{"compound": "B7FeY3", "space_group": "Cmcm", "method": "GGA-PBE", "ΔHf [eV/atom]": -0.60}
{"compound": "SnSi3O8", "space_group": "Cmmm", "method": "GGA-PBEsol", "ΔHf [eV/atom]": -2.47}
{"compound": "MoNbP3Ta", "space_group": "Amm2", "method": "optB88-vdW", "ΔHf [eV/atom]": -0.84}
{"compound": "orthorhombic barium titanium oxide", "measured": "BaTiO3 (P4mm): formation enthalpy = -1660 kJ/mol (298 K, Barin's thermochemical tables)", "method": "WC", "ΔHf [eV/atom]": -3.19}
{"compound": "Hf2O8SiW", "space_group": "P3m1", "method": "GGA-PBEsol", "remark": "doubtful: it includes the strain energy of another functional's geometry", "ΔHf [eV/atom]": -2.59}
{"compound": "NiPtSi4", "space_group": "R-3m", "method": "GGA-PBE", "ΔHf [eV/atom]": -0.33}
{"compound": "LiLaW2S8", "space_group": "I-4", "method": "GGA-PBE", "remark": "doubtful: it includes the strain energy of another functional's geometry", "ΔHf [eV/atom]": -0.79}
{"compound": "C5Ge4Si5", "space_group": "Cm", "method": "DFT-LDA", "remark": "doubtful: it includes the strain energy of another functional's geometry", "ΔHf [eV/atom]": 0.46}
{"compound": "GeSiW", "space_group": "Amm2", "method": "WC", "remark": "doubtful: it includes the strain energy of another functional's geometry", "ΔHf [eV/atom]": -0.18}
{"compound": "ZnSiAs2", "space_group": "R3m", "measured": "ZnSiAs2 (I-42d): formation enthalpy = -92.9 kJ/mol", "method": "PET-OMat-S (machine-learned potential)", "ΔHf [eV/atom]": -0.10}
{"compound": "NbS3SeSn", "space_group": "P3m1", "method": "GGA-PBE", "remark": "doubtful: it includes the strain energy of another functional's geometry", "ΔHf [eV/atom]": -0.57}
{"compound": "CoFe", "space_group": "R-3m", "method": "GGA-PBE", "remark": "doubtful: it includes the strain energy of another functional's geometry", "ΔHf [eV/atom]": 0.10}
{"compound": "AlN4Nb3", "space_group": "P-6m2", "method": "RPBE", "remark": "doubtful: it includes the strain energy of another functional's geometry", "ΔHf [eV/atom]": -1.03}
{"compound": "HfMo4NbRu2", "space_group": "P4/mmm", "method": "SevenNet-0 (machine-learned potential)", "ΔHf [eV/atom]": -0.13}
{"compound": "AlAu2BiO4", "space_group": "P-3m1", "method": "r2SCAN meta-GGA", "ΔHf [eV/atom]": -1.20}
{"compound": "fluorite-type lanthanum dihydride", "system": "starting from the CaF2 prototype", "measured": "formation enthalpy = -208 kJ/mol (roughly)", "method": "PBE+D4", "ΔHf [eV/atom]": -0.74}